Computed values

BiSI [P3m1]; HSE06+D3; E_f -0.42 eV atom⁻¹; vs experiment: BiSI (Pnma): formation enthalpy -120 kJ/mol (at 298 K, by electromotive force measurements)
intermetallic ZrCuSn [P63mc, No. 186]; r2SCAN; E_f -0.42 eV atom⁻¹
iridium gallium silicide (IrGaSi) [F-43m, No. 216]; PBE; E_f -0.38 eV atom⁻¹
NaAgF2 [R-3m]; r2SCAN; E_f -2.03 eV atom⁻¹
Au2Ga5Sb [P-3m1]; r2SCAN+rVV10; E_f -0.17 eV atom⁻¹
Ca4MgN6Si2 [Fddd, No. 70]; r2SCAN; E_f -1.33 eV atom⁻¹
HgO2Si [Fd-3m, No. 227]; r2SCAN; E_f -2.06 eV atom⁻¹
calcium tin telluride (Ca4SnTe5) [I4/m, No. 87]; r2SCAN; E_f -1.58 eV atom⁻¹
Br4ClO3Y [P-1, No. 2]; r2SCAN+rVV10; E_f -0.97 eV atom⁻¹
monoclinic MoO2 [P21/c]; PBEsol; E_f -2.02 eV atom⁻¹; vs experiment: formation enthalpy -140 kcal/mol
intermetallic Tb2Ir3In [R-3m, No. 166]; r2SCAN; E_f -0.73 eV atom⁻¹
r-BN; optB86b-vdW; E_f -1.35 eV atom⁻¹; vs experiment: formation enthalpy -247.6 kJ/mol (r-BN (rhombohedral), 298 K, derived from measured w-BN to r-BN transformation enthalpy, transformation enthalpy calorimetry)